First-principles data

tetragonal Cs2SnF2I4 (space group I4/mmm, No. 139) by PET-OMat-S (machine-learned potential) (remark: without LO-TO splitting) → highest optical phonon frequency at Γ 492 1/cm
PbCdSe2 (space group Pmmn) by sX-LDA → calculated VBM–CBM gap 0.57 eV
tetragonal HfNbCoSi2 (space group I-4m2, No. 119) by DFT-LDA (remark: without LO-TO splitting) → highest optical phonon frequency at Γ 524 1/cm
TmMn2Ge2 (space group I4/mmm), +3% biaxial strain in the (110) plane by rMS-RPBEl → calculated VBM–CBM gap 0.00 eV
monoclinic GdCoC2 (space group Cc, No. 9) by r2SCAN meta-GGA (remark: without LO-TO splitting) → highest optical phonon frequency at Γ 1315 1/cm
orthorhombic GaAlSe3 (space group Cmc2_1, No. 36), +2.4% (010) biaxial strain by r²SCAN+D3(BJ) → unit-cell parameter a 3.870 Å, lattice constant b 19.22 Å, c lattice constant 6.326 Å, calculated density 4.710 g/cm³, ⟨dNN⟩ 2.438 Å, shortest Al nearest-neighbour distance 2.538 Å
tetragonal MgMnCu2N (space group P4/mmm, No. 123) by HSE06 hybrid DFT (remark: not the ground state; doubtful: it includes the strain energy of another functional's geometry) → formation energy 0.12 eV atom⁻¹
tetragonal Pd4Cu3Sn (space group I4/mmm, No. 139) by PET-MAD-S 1.6 (machine-learned potential) → lowest q = 0 optical phonon frequency ν_opt (minus sign if imaginary) 75.79 1/cm
orthorhombic ordered CsCaAs0.25P0.25Sb0.5 (space group Aem2, No. 39) by PBE0 → calculated smallest valence-to-conduction band gap at the same k-point 3.009 eV
tetragonal NbW4Cr5 (space group P4/mmm, No. 123) by DFT-LDA → electronic DOS in a window of about ±0.2 eV centered on the Fermi energy 0.669 states/eV per atom
B-Ta2O5 (space group C2/c, No. 15), (001) in-plane biaxial strain of +1.5%, no out-of-plane cell relaxation by r2SCAN meta-GGA → strain energy 5.616 meV per atom, half-trace of the in-plane stress tensor (compression negative) 5.338 GPa
cubic TiNi2Sb (space group Fm-3m, No. 225), in the ZrNi2Sb lattice by DFT (PBEsol) → magnetization M 0.00 Bohr magnetons per atom
orthorhombic Sr3SnH2 (space group Cmcm, No. 63) by PBEsol+D3(BJ) (remark: doubtful: the gap is so narrow that the bands may be crossed or inverted) → calculated VBM–CBM gap 0.13 eV
L12 Pt3Ag (space group Pm-3m, No. 221), under uniaxial strain of +1.5% in the [111] direction by DFT (PBEsol) → cell volume per atom 15.4 Å3/atom; vs experiment: unstrained Pt3Ag (Pm-3m): volume = 14.83 Å³/atom (diffraction)
trigonal ordered In0.5Ga0.5P0.25Sb0.75 (space group P3m1, No. 156) by r2SCAN meta-GGA → formation energy -0.16 eV atom⁻¹
chalcopyrite CdSnP2 (space group I-42d, No. 122), +1% (100) biaxial strain by HSE06 hybrid DFT → c lattice constant 11.70 Å, calculated density 4.733 g/cm³, ⟨dNN⟩ 2.539 Å, shortest P nearest-neighbour distance 2.522 Å, longest P–X distance (X = first-shell neighbor) 2.590 Å, (100) out-of-plane strain -1.087 %; vs experiment: unstrained CdSnP2 (chalcopyrite, I-42d): a = 5.9, c = 11.518 Å (298 K), density = 4.86 g/cm³ (from lattice constants)